[DFT-PBE] Pb4SnSe3Te2 [No. 8], substitutional bismuth impurity at the tellurium site (BiTe) (site 2 of 2), substituted fraction x = 1/6: unit-cell edge length a = 7.794 angstrom, cell length b = 4.452 angstrom, c-axis lattice parameter = 18.51 angstrom, ⟨d⟩ from the doped site to its 6 NNs = 3.237 angstrom, relative change in volume per atom = 0.330 %
[DFT-r2SCAN] MgCr2O4 [No. 227], substitutional manganese impurity at the chromium site (MnCr), with 25% manganese (remark: not the ground state): unit-cell edge length a = 8.379 angstrom, ⟨d⟩ from the doped site to its 6 NNs = 2.027 angstrom, relative change in volume per atom = 0.733 %
[DFT-PBE] MgZnSiGeO6 [No. 146], substitutional cadmium impurity at the magnesium site (CdMg), substituted fraction x = 1/4: unit-cell edge length a = 4.938 angstrom, c-axis lattice parameter = 14.10 angstrom, ⟨d⟩ from the doped site to its 6 NNs = 2.265 angstrom, relative change in volume per atom = 2.585 %
[PBE+D3(BJ)] Sb4Se3Te3 [P1]: unit-cell edge length a = 4.148 angstrom, cell length b = 7.184 angstrom, c-axis lattice parameter = 9.965 angstrom
[DFT-PBEsol] LaIn3 [Pm-3m]: unit-cell edge length a = 4.700 angstrom, density = 7.732 g/cm^3, average nearest-neighbor distance = 3.323 angstrom, minimum distance between any two atoms = 3.323 angstrom [measured: a = 4.732 Å]
[PBE+D3(BJ)] In2Ga2Se3Te [No. 156], substitutional chlorine impurity at the selenium site (ClSe) (site 3 of 3), substituted fraction x = 1/12: unit-cell edge length a = 3.979 angstrom, c-axis lattice parameter = 16.40 angstrom, ⟨d⟩ from the doped site to its 3 NNs = 2.718 angstrom, relative change in volume per atom = 0.254 %
[PBE+D3(BJ)] Bi3SbTe6 [No. 8]: unit-cell edge length a = 20.28 angstrom, cell length b = 4.356 angstrom, c-axis lattice parameter = 7.553 angstrom, density = 7.596 g/cm^3, average nearest-neighbor distance = 3.069 angstrom, β (conventional cell) = 97.09 °
[DFT-PBEsol] Au2P3 [C2/m]: unit-cell edge length a = 5.856 angstrom, cell length b = 14.53 angstrom, c-axis lattice parameter = 4.678 angstrom, density = 8.619 g/cm^3, average nearest-neighbor distance = 2.262 angstrom, β (conventional cell) = 109.5 ° [measured: a = 5.863, b = 14.439, c = 4.674 Å (X-ray diffraction, on the paper's own axes)]
[PBE+D3(BJ)] NbSeTe [No. 156], substitutional antimony impurity at the selenium site (SbSe) (site 2 of 4), with 25% antimony: unit-cell edge length a = 3.491 angstrom, c-axis lattice parameter = 25.90 angstrom, ⟨d⟩ from the doped site to its 3 NNs = 2.903 angstrom, relative change in volume per atom = 0.202 %
[DFT-PBEsol] inverse perovskite Sc3AlC, substitutional gallium impurity at the aluminum site (GaAl), with 25% gallium: unit-cell edge length a = 4.463 angstrom, ⟨d⟩ from the doped site to its 12 NNs = 3.146 angstrom, relative change in volume per atom = -0.583 %
[DFT-PBEsol] Ti2PbC MAX phase, substitutional hafnium impurity at the titanium site (HfTi), substituted fraction x = 1/16: unit-cell edge length a = 3.197 angstrom, c-axis lattice parameter = 13.90 angstrom, ⟨d⟩ from the doped site to its 3 NNs = 2.216 angstrom, relative change in volume per atom = 1.058 %
[DFT-PBEsol] ordered Ge0.75Si0.25O2 [No. 65], substitutional indium impurity at the germanium site (InGe) (site 2 of 2), substituted fraction x = 1/6: unit-cell edge length a = 6.333 angstrom, cell length b = 6.229 angstrom, c-axis lattice parameter = 5.795 angstrom, ⟨d⟩ from the doped site to its 6 NNs = 2.075 angstrom, relative change in volume per atom = 4.854 %
[DFT-PBE] hexagonal La2O3, substitutional barium impurity at the lanthanum site (BaLa), substituted fraction x = 1/12: unit-cell edge length a = 3.967 angstrom, c-axis lattice parameter = 6.211 angstrom, ⟨d⟩ from the doped site to its 7 NNs = 2.738 angstrom, relative change in volume per atom = 1.953 %
[DFT-PBE] Ta3NbC4 [R-3m]: unit-cell edge length a = 3.167 angstrom, c-axis lattice parameter = 31.05 angstrom
[PBE+D3(BJ)] MoVS3Se [P3m1], Ga substituting for V, 1 in 4: unit-cell edge length a = 3.196 angstrom, c-axis lattice parameter = 12.12 angstrom, ⟨d⟩ from the doped site to its 6 NNs = 2.515 angstrom, relative change in volume per atom = 1.774 %
[PBE+D3(BJ)] PbSnO2 [P4/nmm]: unit-cell edge length a = 3.926 angstrom, c-axis lattice parameter = 9.839 angstrom, density = 7.838 g/cm^3, average nearest-neighbor distance = 2.278 angstrom, mean spacing of neighbouring layers = 4.919 angstrom
[DFT-PBEsol] YSc5N6 [P-3m1], Ti substituting for Sc (site 3 of 3), 1 in 15: unit-cell edge length a = 3.195 angstrom, c-axis lattice parameter = 15.67 angstrom, ⟨d⟩ from the doped site to its 6 NNs = 2.158 angstrom, relative change in volume per atom = -1.267 %
[DFT-PBE] vacancy-ordered double perovskite Cs2MoCl6: unit-cell edge length a = 10.61 angstrom, density = 3.196 g/cm^3, average nearest-neighbor distance = 2.702 angstrom, minimum distance between any two atoms = 2.400 angstrom [measured: a = 10.27 Å (powder)]
[DFT-r2SCAN] ordered W0.5Mo0.5Si2 [No. 123]: unit-cell edge length a = 3.208 angstrom, c-axis lattice parameter = 7.812 angstrom, density = 8.097 g/cm^3, average nearest-neighbor distance = 2.589 angstrom, minimum distance between any two atoms = 2.571 angstrom
[DFT (LDA)] Mg2SnSiN4 [No. 82]: unit-cell edge length a = 4.670 angstrom, c-axis lattice parameter = 8.758 angstrom
[DFT-PBE] tetragonal CsO2: unit-cell edge length a = 4.463 angstrom, c-axis lattice parameter = 7.348 angstrom, density = 3.741 g/cm^3, average nearest-neighbor distance = 1.895 angstrom, minimum distance between any two atoms = 1.341 angstrom [measured: a = 6.293 Å (tetragonal), density 3.77 g/cm³ (C11a)]
[DFT-r2SCAN] HfTa2C3 [I4/mmm]: unit-cell edge length a = 3.196 angstrom, c-axis lattice parameter = 13.53 angstrom
[DFT-PBE] B1 ZrN: unit-cell edge length a = 4.595 angstrom [measured: a = 4.6 Å (fcc)]
[DFT-PBE] ordered Ga0.5Al0.5N [No. 156], substitutional zinc impurity at the gallium site (ZnGa), substituted fraction x = 1/9: unit-cell edge length a = 3.168 angstrom, c-axis lattice parameter = 5.170 angstrom, ⟨d⟩ from the doped site to its 4 NNs = 2.025 angstrom, relative change in volume per atom = 0.314 %
[DFT-PBEsol] Ta2CoNiSi2 [No. 160]: unit-cell edge length a = 3.953 angstrom, c-axis lattice parameter = 19.39 angstrom
[DFT-PBEsol] AgCl [No. 186]: unit-cell edge length a = 4.197 angstrom, c-axis lattice parameter = 6.669 angstrom, density = 4.678 g/cm^3, average nearest-neighbor distance = 2.541 angstrom, minimum distance between any two atoms = 2.541 angstrom [measured: AgCl (phase not stated): density 5.647 g/cm³ (single crystal, 160 K)]
[DFT-PBEsol] WGeSi, (100) film, about 8 Å thick: unit-cell edge length a = 3.257 angstrom, cell length b = 8.013 angstrom, average nearest-neighbor distance = 2.579 angstrom, separation of the outermost nuclei along the surface normal = 6.689 angstrom
[DFT (LDA)] RbLiO [No. 194]: unit-cell edge length a = 3.411 angstrom, c-axis lattice parameter = 8.526 angstrom, density = 4.191 g/cm^3, average nearest-neighbor distance = 2.280 angstrom, minimum distance between any two atoms = 1.969 angstrom
[DFT-PBE] GeSi5 [No. 44], substitutional phosphorus impurity at the silicon site (PSi) (next to 2 Ge and 2 Si), substituted fraction x = 1/25: unit-cell edge length a = 3.887 angstrom, cell length b = 11.71 angstrom, c-axis lattice parameter = 5.468 angstrom, ⟨d⟩ from the doped site to its 4 NNs = 2.384 angstrom, relative change in volume per atom = -0.787 %
[DFT-PBEsol] B20 CoSi [No. 198], substitutional aluminum impurity at the silicon site (AlSi), substituted fraction x = 1/16: unit-cell edge length a = 4.396 angstrom, ⟨d⟩ from the doped site to its 13 NNs = 2.544 angstrom, relative change in volume per atom = 0.667 %
[DFT (LDA)] PtNi2Si3 [No. 115]: unit-cell edge length a = 3.757 angstrom, c-axis lattice parameter = 5.657 angstrom, density = 8.252 g/cm^3, average nearest-neighbor distance = 2.318 angstrom, average distance between Pt and its 10 nearest neighbours = 2.617 angstrom
[DFT-PBE] InGaAl2P4 [No. 6]: unit-cell edge length a = 6.878 angstrom, cell length b = 3.968 angstrom, c-axis lattice parameter = 6.889 angstrom